Calculated properties

r²SCAN+rVV10 gives BiSc3S6 (P21/m, monoclinic) a smallest vertical gap to the next band up among states near the conduction band edge of 0.12 eV, an effective electron mass m_n* in the direction of lowest mass of 0.51 m₀, a largest principal value of the conduction-band effective mass tensor of 7.99 m₀, an absolute CBM offset between spin channels of 0.00 eV, an energy separation to the next conduction band at the CBM of 0.38 eV and a minimum energy spacing between the highest and second-highest valence bands near the band edge of 0.07 eV.
hybrid DFT (HSE06) gives digallium trisulfide (C2/c, monoclinic) a calculated band gap E_g of 0.88 eV. In experiments on Ga2S3 (monoclinic, Cc), the band gap is 3.05 eV (single crystal, 300 K, thermoreflectance).
r²SCAN+rVV10 predicts that the (110) surface of KSb2Se4 (P-1) has a γ_surf of 0.31 J m-2.
evGW0 predicts that Ag2HgGeSe4 (I-4) has a calculated band gap E_g of 0.73 eV.
DFT (r2SCAN) predicts that PbTa3S6 (P63/mcm) has a heat of formation of -1.19 eV/atom.
r²SCAN+rVV10 predicts that Bi2TiO5 (Cmc21, orthorhombic) has a magnetization M of 0.00 μ_B/atom.
DFT (r2SCAN) gives RuRh3 (Pm-3m, cubic) a heat of formation of 0.04 eV/atom.
DFT (PBEsol) gives Mg2Ni4C (I41/amd, tetragonal) a heat of formation of -0.17 eV/atom.
r²SCAN, for its lowest face predicts that pucherite (bismuth vanadium tetraoxide) has a surface formation energy per unit area of 0.34 J m-2 and an ionization potential of the surface of 7.70 eV.
the study of a defect (r²SCAN, against HSE06's band edges) gives the Al_i defect in Al2Si2O7 (C2/c, monoclinic) a formation energy of the defect with the Fermi level at mid-gap, under growth conditions that favour it of 3.01 eV and an interstitial E_f at E_F = E_g/2 (elemental chemical potential) of 1.51 eV.
G0W0@r²SCAN gives ScGaO3 (C2/m, monoclinic) a calculated G0W0 band gap of 6.10 eV.
a hydrogen-like model (on r²SCAN+rVV10's band mass) gives the H_i defect in Ag2HgGeTeSe3 (Cm, monoclinic) (remark: a hydrogen-like estimate) a depth ΔE of the deepest defect level from the closer of E_c and E_v of 0.01 eV and a donor level below the CBM of 0.01 eV.
optB86b-vdW predicts that KTlO (C2/m, monoclinic) has a magnetization M of 0.00 μ_B/atom.
DFT (r2SCAN) gives the (101) CaPd2Sb surface (Pnma, orthorhombic) a H adsorption energy (r2SCAN) of -0.82 eV, a CO adsorption energy (r2SCAN) of -1.755 eV and a r2SCAN adsorption energy of H relative to that of CO of 0.94 eV.
hybrid DFT (HSE06) gives Cu2CdGeTeS3 (Cm, monoclinic) a calculated band gap E_g of 1.24 eV.
DFT (r2SCAN) gives the (100) CeIrSi surface (P213, cubic) an E_vac − E_F of 3.47 eV.
DFT (r2SCAN) gives L12 TiAl3 (Pm-3m) a D_calc of 3.44 g/cc, a formation energy with respect to competing phases of 32 meV per atom and a DOS at the Fermi level of 0.55 per eV per atom. Experimentally, TiAl3 (I4/mmm) has a density of 3.3 g/cm³.
r²SCAN+U gives Fe2O2(TeO3) (P21/c, monoclinic) a D_calc of 5.25 g/cc and a formation energy with respect to competing phases of 1 meV per atom.
DFT (r2SCAN) predicts that the (100) Zr3InN surface (Pm-3m, cubic) (remark: on the Zr2N side of (100), next to Zr) has a r²SCAN barrier height ΔE‡ for dissociating adsorbed N2 of 0.73 eV and a final-state energy for N2 dissociation onto adjacent sites (r2SCAN) of -4.10 eV.
DFT (r2SCAN) predicts that copper(I) dicyanamide (Cmcm, orthorhombic) has an ε_∞ (r2SCAN) of 4.40.
DFT (r2SCAN) gives Sr16V12O39 (P1, triclinic) a modulus of elasticity in shear of 88 GPa and a Young's modulus E of 221 GPa.
r²SCAN+U predicts that Ca3CdFe12Ti16O48 (R3) has a heat of formation of -2.72 eV/atom.
the RPA on formation and cohesion (on r²SCAN's orbitals) gives Fe3Co5 (Cmmm, orthorhombic) (remark: from ferromagnetic hcp Co) a formation energy E_f at the RPA level of -0.06 eV/atom.
r²SCAN+D4 gives HgC4N2H4Br2 (C2/m, monoclinic) a magnetization M of 0.00 μ_B/atom.